| Compound | Symmetry | Theory | Volume per atom [Å3/atom] | observed |
|---|---|---|---|---|
| PdTe₂ | Pa3̄ | r2SCAN meta-GGA | 24.7 | PdTe2 (P-3m1): volume 23.90 Å³/atom (113 K, diffraction) |
| Tl₃LaY₂Se₆ | C2/m | r2SCAN+rVV10 | 29.6 | - |
| Ra₂AcIrO₆ | R3̄ | r2SCAN meta-GGA | 16.9 | - |
| C₅H₇Cl₃N₂O | P2₁/c | r2SCAN+rVV10 | 11.8 | volume 12.31 Å³/atom (153 K, diffraction) |
| Ba₂FeNi₂N₂ | Cmce | r2SCAN meta-GGA | 19.9 | - |
| Ca₈CuIn₂ | C2/m | r2SCAN meta-GGA | 32.3 | - |
| Mg2Ag3In | C2/c | r2SCAN meta-GGA | 18.7 | - |
| K₂NaErCl₆ | P2₁/c | r2SCAN+rVV10 | 27.1 | - |